Crystal; Space group; System; observed; Theory; Result
Re3Nb5; Im-3m, cubic; -; -; revTPSS; "density 13.01 g/cm³; states at Fermi level 0.44 per eV per atom"
WP4O12; I-4; -; -; DFT-r2SCAN; formation energy -2.09 eV per atom
Rh2Mo2Ti2C2N; P6_3mc, hexagonal; spin-restricted; -; DFT-r2SCAN; formation energy -0.75 eV per atom
HfSb2S5; R-3m, rhombohedral; -; -; r2SCAN+rVV10; "density 5.10 g/cm³; energy above competing phases 72 meV/atom; cohesive energy 4.26 eV/atom"
TaTlF8; Fmm2, orthorhombic; -; -; r2SCAN+rVV10; "density 6.87 g/cm³; energy above competing phases 1 meV/atom; cohesive energy 4.70 eV/atom"
ScRu3Be2Al6; P6/mmm; -; -; DFT-PBEsol; "shear modulus 98 GPa; Young's modulus 242 GPa"
sulvanite-type Cu3VTe4; P-43m; -; -; DD-r2SCANH with spin-orbit coupling; calculated band gap 1.12 eV
Ta2Ti2Sc9C11; P-1, triclinic; -; -; DFT-r2SCAN; formation energy -0.71 eV per atom
Sn2Pb2Tl2Pd6Cs3; P-3m1, trigonal; -; -; r2SCAN+rVV10; "density 6.63 g/cm³; energy above competing phases 133 meV/atom; cohesive energy 3.42 eV/atom; states at Fermi level 0.70 per eV per atom"
Hg8Mg2SeS9; P-4, tetragonal; -; -; r2SCAN+rVV10; "binding energy of a hydrogen-like donor 3.5 meV; orbital radius of a hydrogen-like donor 119.4 Å; static permittivity that screens a point charge 17.4"
SnCd3; Pmmn, orthorhombic; (201) slab; -; DFT-r2SCAN; work function 4.00 eV
Cu3Y3P4; R-3m, rhombohedral; -; -; DFT-r2SCAN; volume 18.0 Å³ per atom
TlScO3; R3c; -; -; DFT-r2SCAN; formation energy -2.27 eV per atom
Pb10Ir6O27; R3m; -; -; DFT-r2SCAN; formation energy -1.08 eV per atom
fcc La; Fm-3m; (111) surface; -; DFT-r2SCAN; surface energy 0.73 J/m²
CoSi4; P-3m1; -; -; DFT-r2SCAN; formation energy -0.14 eV per atom
LaZr3N5; P2/m; -; -; DFT-r2SCAN; "density 5.87 g/cm³; energy above competing phases 151 meV/atom; cohesive energy 6.67 eV/atom"
RhMgLiF6; P4_2nm, tetragonal; -; -; DFT-r2SCAN; volume 10.9 Å³ per atom
Cu2Sc2O5; Pna21; -; -; r2SCAN+U+rVV10; "density 4.93 g/cm³; energy above competing phases 27 meV/atom"
TiTe5; Cmcm, orthorhombic; (041) slab; -; r2SCAN+D4; work function 4.64 eV
ZrCu2Rb2Te4; C222, orthorhombic; -; -; DFT-HSE06; calculated least direct gap 2.08 eV
NaScTi6N8; Fm-3m; -; -; DFT-r2SCAN; "shear modulus 198 GPa; Young's modulus 474 GPa"
Bi2S3; R-3m, rhombohedral; -; Bi2S3 (Pnma): volume 25.11 Å³/atom (diffraction); vdW-DF-cx; volume 25.7 Å³ per atom
LiNi2AlO6; C2/m; (001) surface, no spin; -; r2SCAN+U+rVV10; surface energy 0.55 J/m²